First-principles data

Calculations on B20 CrSi with PBEsol yield a volume per atom of 11.8 Å^3/atom. Experimentally, it has a volume of 12.33 Å³/atom (diffraction).

With RPBE, we obtain for BeTe (F-43m, No. 216) a volume per atom of 23.4 Å^3/atom.